With PBEsol, we obtain for C₂SiTa (P3m1, #156) (-1.5% biaxial strain in the (0001) plane, other dimensions held) a calculated band gap Eg of 0.00 eV.
As measured, Zn0.75Mg0.25S (alloy, P63mc) has a band gap of 3.95 eV (film, 300 K, optical transmission). With PBEsol, we obtain for MgS₄Zn₃ (P3m1, #156) (+1.5% biaxial strain in the (0001) plane, other dimensions held) a calculated smallest valence-to-conduction band gap at the same k-point of 2.116 eV.
Calculations on Cr2Ti2C3Si (P3m1) with SevenNet-0 (machine-learned potential) yield a cell volume per atom of 10.6 Å^3/atom.
With PET-OMat-S (machine-learned potential), we obtain for BInSb₂ (P3m1, #156) a C44 of 18.75 GPa.
Calculations on CoNi₂PtSi₄ (Pm, #6) with MACE-MPA-0 (machine-learned potential) yield a formation energy of -0.56 eV/atom.
Calculations on rhombohedral SbI3 (R-3) with rev-vdW-DF2 yield a directionally averaged hole effective mass (harmonic mean) of 1.113 mₑ.
As measured, unstrained PbZrO3 (Pbam) has a volume of 14.27 Å³/atom (100 K, diffraction). Calculations on PbZrO3 (P4mm) (-1.5% biaxial strain in the (001) plane) with LDA yield a cell volume per atom of 13.9 Å^3/atom.
Calculations on CrCs₄O₄ (C2/c, #15) with PBE+U yield a cell length a of 7.327 angstrom, a b-axis length of 13.29 angstrom, a unit cell dimension c of 9.863 angstrom and a lattice angle β of the conventional cell of 106.0 °.
Calculations on alpha-elemental gallium with LDA yield a lowest zone-center optical phonon frequency (negative if imaginary) of 72.12 cm-1.
Calculations on Te₈WZr (P422, #89) with PBEsol yield a mean density of states in a window of roughly ±0.2 eV centred on EF of 0.281 states/eV per atom.
Calculations on GeSiN2O (Cm) (-0.75% biaxial strain in the (001) plane) with HSE06@PBE yield a calculated band gap Eg of 5.03 eV.
Calculations on NbS₇SeW₃ (Cm, #8) (-2% uniaxial strain along [100]) with PBE+D3(BJ) yield a largest W–ligand distance in the first coordination shell of 2.535 angstrom and an average Poisson strain of 0.187 %.